According to PBE, Al1 Na1 Pt3 in P6/mmm, #191 (-1% uniaxial strain along [0001]) has a calculated VBM–CBM gap of 0.00 eV.
According to HSE06@PBE, Sr2GaSbO6 in Fm-3m has a calculated VBM–CBM gap of 2.80 eV. Measurements on Sr2GaSbO6 (I4/m) find a band gap of 3.52 eV (powder, 295 K, diffuse reflectance).
At the PBE level, C15 LaNi₂ (+0.5% biaxial strain in the (111) plane) shows a calculated VBM–CBM gap of 0.00 eV. When unstrained LaNi2 (phase not stated) is measured, the band gap is 0 eV (a metal, no gap).
According to PBE0@PBE, wurtzite aluminum monophosphide in P6₃mc, #186 (at 0.5 GPa) has a calculated VBM–CBM gap of 3.32 eV. Experimentally, AlP (zincblende, F-43m) at ambient pressure has a band gap of 2.52 eV (300 K, indirect).